* beta-InSe (P63/mmc), at 0.5 GPa: MACE-MPA-0+D3(BJ) (machine-learned potential) (remark: without LO-TO splitting) maximum zone-center phonon frequency (no LO-TO splitting) 224 cm^-1; vs experiment: InSe (P63/mmc) at ambient pressure: highest zone-centre phonon 227 cm⁻¹ (micro-Raman at room temperature)
* NaAgO2 (C2/m, #12), [010]–[100] shear strain: +3%: vdW-DF-C09 (remark: without LO-TO splitting) maximum zone-center phonon frequency (no LO-TO splitting) 559 cm^-1
* Bi3InS3Se3 (R3m, #160): PET-MAD-S 1.6+D3(BJ) (machine-learned potential) (remark: without LO-TO splitting) maximum zone-center phonon frequency (no LO-TO splitting) 263 cm^-1
* ordered In0.8Ga0.2As0.4P0.6 (I-4m2, #119): DFT (PBE) (remark: without LO-TO splitting) maximum zone-center phonon frequency (no LO-TO splitting) 315 cm^-1
* RbPbBr3 (Pm-3m, #221), fixed RbCdBr3 cell: r2SCAN meta-GGA (remark: without LO-TO splitting) maximum zone-center phonon frequency (no LO-TO splitting) 195 cm^-1
* Sc2GaN3 (Immm, #71), external pressure of 5 GPa: DFT (PBE) (remark: without LO-TO splitting) maximum zone-center phonon frequency (no LO-TO splitting) 596 cm^-1
* ordered Hf0.5Zr0.5O2 (P-4m2, #115): MACE-MPA-0 (machine-learned potential) (remark: without LO-TO splitting) maximum zone-center phonon frequency (no LO-TO splitting) 630 cm^-1
* zinc-blende InP (F-43m), +3% biaxial strain in the (001) plane, other dimensions held: RPBE (remark: without LO-TO splitting) maximum zone-center phonon frequency (no LO-TO splitting) 253 cm^-1; vs experiment: unstrained InP (zinc blende, F-43m): highest zone-centre phonon 305 cm⁻¹ (single crystal, 300 K, Raman scattering)
* SiGe (Pmm2), +2.4% biaxial strain in the (001) plane, other dimensions held: Tersoff (force field) (remark: without LO-TO splitting) maximum zone-center phonon frequency (no LO-TO splitting) 470 cm^-1; vs experiment: Si0.5Ge0.5 (diamond-type random alloy, Fd-3m): highest zone-centre phonon 490 cm⁻¹ (film, 300 K, Raman scattering)
* ordered K0.5Na0.5HO (Pm, #6): DFT (PBEsol) (remark: without LO-TO splitting) maximum zone-center phonon frequency (no LO-TO splitting) 3693 cm^-1
* CuInCl4 (P2/m, #10): DFT-LDA (remark: without LO-TO splitting) maximum zone-center phonon frequency (no LO-TO splitting) 294 cm^-1
* CdSeO4 (Cmcm, #63), fixed MgSeO4 cell: DFT (PBE) (remark: without LO-TO splitting) maximum zone-center phonon frequency (no LO-TO splitting) 923 cm^-1
* AlCu (P4/mmm, #123), -0.75% [110] uniaxial strain: DFT (PBEsol) (remark: without LO-TO splitting) maximum zone-center phonon frequency (no LO-TO splitting) 264 cm^-1
* TaNS (P21/c, #14): SevenNet-0 (machine-learned potential) (remark: without LO-TO splitting) maximum zone-center phonon frequency (no LO-TO splitting) 632 cm^-1
* Al2NP (R3m, #160), +1% [1-100] uniaxial strain, lateral dimensions fixed: r2SCAN meta-GGA (remark: without LO-TO splitting) maximum zone-center phonon frequency (no LO-TO splitting) 658 cm^-1
* Se (P3121, #152), +2.4% biaxial strain parallel to (0001), zero out-of-plane strain: PBE+D3(BJ) (remark: without LO-TO splitting) maximum zone-center phonon frequency (no LO-TO splitting) 205 cm^-1; vs experiment: unstrained Se (trigonal, P3121): highest zone-centre phonon 237 cm⁻¹ (A1 mode, Raman scattering)